| Crystal | Symmetry | Case | Theory | Remark | Result | observed |
|---|---|---|---|---|---|---|
| K2Li2TiTe4 | C222 | - | PBEsol | without LO-TO splitting | top zone-centre optical mode 387 cm-1 | - |
| CuHg₂BS₄ | I4̄ | +1.5% [100] uniaxial strain | PBEsol | - | volume 18.8 Å³ per atom | - |
| In₃AlN₃As | Cm | - | LDA | - | heat of formation -0.36 eV/atom | - |
| iridium trioxide (IrO₃) | R3̄c | - | PBEsol | - | heat of formation -0.64 eV/atom | - |
| Ca2CrMoO8 | I-4m2 | - | r²SCAN | - | bulk elastic modulus 81 GPa | - |
| ordered Mg₀.₂₅Zn₀.₇₅S₀.₇₅Te₀.₂₅ | Pmn2₁ | - | HSE06 | without LO-TO splitting | top zone-centre optical mode 345 cm-1 | - |
| ordered Ba₀.₅Sr₀.₅Zn₀.₅Cd₁.₅AlSi | P1 | - | HISS+SOC | - | computed band gap 0.00 eV | - |
| LaSc₃S₄ | Pm3̄m | (001) biaxial strain, ε = -0.75% | r²SCAN | - | volumetric mass density 4.194 g/cm³; average nearest-neighbor distance 2.701 Å; distance from sulfur to the closest atom in its first coordination shell 2.701 Å; d_max from S to its first coordination shell 2.727 Å; (001) out-of-plane strain 0.190 % | - |
| Zr2GaN | Cm | - | HSE06 | - | computed band gap 0.00 eV | - |
| Ag₃Cd | Pm3̄m | - | PET-OMat-S (machine-learned potential) | - | min. optical phonon freq. at Γ (imag. as negative) 95.72 cm-1 | - |
| ordered NaBeAs₀.₂₅P₀.₇₅ | I4mm | at p = 3 GPa | r²SCAN | - | unit-cell parameter a 5.292 Å; c lattice constant 13.11 Å; volumetric mass density 2.677 g/cm³; average nearest-neighbor distance 2.442 Å; distance from arsenic to the closest atom in its first coordination shell 2.323 Å; d_max from As to its first coordination shell 2.323 Å | - |
| In₂SnBi₂ | C2/m | (100) biaxial strain, ε = -0.5% | r²SCAN | - | min. optical phonon freq. at Γ (imag. as negative) 14.86 cm-1 | - |
| HfAgZn4 | P4/mmm | - | PET-MAD-S 1.6 (machine-learned potential) | - | min. optical phonon freq. at Γ (imag. as negative) 72.70 cm-1 | - |
| ZrFe₂Ga | Fm3̄m | - | r²SCAN | - | computed band gap 0.00 eV | - |
| Cs2Na2SeTe | P4mm | - | PBEsol | - | static dielectric constant κ 9.2 | - |
| ordered ZrAl₀.₅In₀.₅ | I4/mmm | - | BEEF-vdW | - | heat of formation -0.34 eV/atom | - |
| MgScGa₂ | P4/mmm | - | HSE06 | doubtful | mean carrier speed at the Fermi energy 9.678 10⁵ m/s | - |
| Zr6Ga2Al | P-62m | - | PBEsol | - | heat of formation -0.40 eV/atom | - |
| LiTiPdGa | F4̄3m | - | r²SCAN | - | direction-averaged hole mass m_h (harmonic mean) 0.938 m₀ | - |
| Ru4CuAl5 | P4/mmm | - | r²SCAN | - | volume 13.2 Å³ per atom | - |
| GeIBr₂ | C2/m | - | MS1 | doubtful: it includes the strain energy of another functional's geometry | heat of formation -0.59 eV/atom | - |
| Sc₂N | P3̄m1 | - | LAK | - | volume 16.6 Å³ per atom | - |
| Ca₃PbF₈ | Pm3̄m | - | PET-MAD-S 1.6 (machine-learned potential) | - | modulus of rigidity (Hill average) 37.46 GPa; Hill-averaged Young's modulus 97.34 GPa; maximum phonon frequency at Γ (simulation cell) 384.3 cm-1; mixing energy relative to CaF₂ and PbF₂ in the Fm3̄m structure 17.26 meV/atom; Poisson's ratio (Voigt–Reuss–Hill average) 0.299; polycrystalline P-wave velocity 5.341 km s⁻¹ | - |
| Cd₂GaPN₄ | Pmn2₁ | - | MGGAC | - | computed minimum direct band gap 1.277 eV | - |
| cobalt monoboride (CoB) | Pnma | (001) biaxial strain, ε = -0.8% | r2SCAN+rVV10 | - | volume 7.4 Å³ per atom | unstrained CoB (Pnma): volume 7.86 Å³/atom (diffraction) |
| Ti₂SbS | R3m | - | MACE-MPA-0 (machine-learned potential) | - | elastic stiffness c44 65.13 GPa; Poisson's ratio (Voigt–Reuss–Hill average) 0.286; polycrystalline P-wave velocity 5.104 km s⁻¹; aggregate shear-wave velocity V_S 2.796 km s⁻¹; Debye temperature Θ_D from the average sound velocity 358.2 K | - |
| SrAsH | P2₁/m | - | PBEsol0+SOC | without LO-TO splitting | top zone-centre optical mode 1998 cm-1 | - |
| BaPtTlSn₂ | Imm2 | - | r²SCAN | - | N(E) within ~0.2 eV of E_F 0.425 states/eV per atom | - |
| C15 ZrCo₂ | - | +0.8% [001] uniaxial strain | WC | - | computed band gap 0.00 eV | - |
| zirconium nitride iodide (ZrNI) | P4/nmm | - | r2SCAN+rVV10 | - | volume 22.0 Å³ per atom | - |
| LaFBr₂ | P6₃/mmc | +1.5% [112̄0] uniaxial strain | DSH | doubtful: the result may owe much to the strain of another method's geometry | computed minimum direct band gap 6.475 eV | - |
| LiCuAl2S4 | I-4 | on the lattice of LiCuAl2Se4 | HSE06 | - | computed minimum direct band gap 3.133 eV | - |